Computed values

formula; symmetry; case; measured; theory; result
PoCl2; P4/mmm; started as Pmmm; PoCl2 (Pmmm): volume = 23.77 Å³/atom (diffraction); HSE06; volume 27.6 Å³ per atom
Zn5Se4Te; Immm; -; -; vdW-DF2; volume 22.6 Å³ per atom
cubic YB12; Fm-3m; -; volume = 8.11 Å³/atom (diffraction); r2SCAN; volume 8.1 Å³ per atom
rhombohedral Sc4RhCo2Hg; R-3m; -2.4% biaxial strain in the (0001) plane; -; PBEsol; net magnetic moment 0.00 μB per atom
monoclinic AlInBi4Se8; P2/m; +2% uniaxial strain along [100]; -; r2SCAN; "density of states within about 0.4 eV of the Fermi level 0.356 states/eV per atom; energy relative to the unstrained cell 1.169 meV/atom; uniaxial stress, positive in tension 0.620 GPa"
orthorhombic Fe2PtPdNi4; Pmm2; -; -; PBEsol; formation energy -0.09 eV per atom
trigonal ScAl6GaN8; P3m1; -; -; SOGGA11-X; "computed smallest direct gap 6.340 eV; median energy of the optical transitions 11.94 eV"
FeNi3; I4/mmm; -; -; r2SCAN; "density 8.878 g/cm³; mean distance to the nearest neighbour 2.472 Å; lattice constant a 3.516 Å; lattice constant c 14.04 Å; mean distance from the Fe site to its 12 nearest neighbours 2.485 Å"